## BaBe2V2O8 (P-3m1)
PBE+U results
a: 5.406 Å
lattice constant c: 7.688 Å

## Al5InWO12 (P1)
DFT (PBEsol) results
calculated direct band gap: 2.912 eV

## TiNiSi2 (P4/mmm), under biaxial strain of -0.75% in the (010) plane
DFT (PBEsol) results
volume: 12.4 A^3/atom

## CsRbCl2 (P-3m1)
DFT (PBE) results
remark: without LO-TO splitting
highest-frequency Γ mode without LO–TO splitting: 138 1/cm

## LuAl3O6 (R3)
DFT (PBEsol) results
theoretical density: 6.127 g cm⁻³
mean nearest-neighbour (NN) spacing: 1.901 Å
a: 4.997 Å
lattice constant c: 13.23 Å
mean distance between the lutetium site and the 6 closest atoms: 2.227 Å

## TiWN (P3m1)
r2SCAN meta-GGA results
average DOS within approximately ±0.2 eV of the Fermi level: 0.425 states/eV per atom
mean Fermi velocity ⟨vF⟩: 5.358 10⁵ m/s

## 4H-Ge (P6_3/mmc), under biaxial strain of +1% in the (0001) plane
BLYP results
volume: 26.2 A^3/atom
expt.: unstrained Ge (Fd-3m): volume 22.63 Å³/atom (diffraction)

## KNa2NiF5 (P4/mbm)
PBE+U results
maximum atom-resolved spin moment: 1.780 Bohr magnetons

## rocksalt ZrC (Fm-3m)
DFT-LDA results
average DOS within approximately ±0.2 eV of the Fermi level: 0.156 states/eV per atom
mean Fermi velocity ⟨vF⟩: 5.569 10⁵ m/s

## MnTi2O4 (Fd-3m)
PET-OMat-S (machine-learned potential) results
volume: 11.6 A^3/atom

## PbTiO4 (Cmmm)
PW91 results
hole effective mass mh* harmonically averaged over directions: 1.629 m_0

## W2MnFe (P4/mmm), on the lattice of V2MnFe
DFT (PBE) results
mean nearest-neighbour (NN) spacing: 2.486 Å
mean distance between the tungsten site and the 8 closest atoms: 2.487 Å

## PbGeCSi (P3m1), (0001) biaxial strain, ε∥ = -3.6%, ε⊥ = 0
DFT (PBE) results
remark: doubtful: it includes the strain energy of another functional's geometry
elastic strain energy: 86.04 meV atom⁻¹

## Ba3Zr3In2C2 (P-4m2)
r2SCAN meta-GGA results
heat of formation: 0.00 eV/atom

## PbSeO3, two-dimensional (2D) nanosheet, in-plane εxx = εyy = +3%
PBE0@PBE results
calculated band-gap energy: 5.53 eV

## YLaAl2O6 (P-3m1), using the YLuAl2O6 cell parameters
DFT (PBE) results
bulk elastic modulus: 221 GPa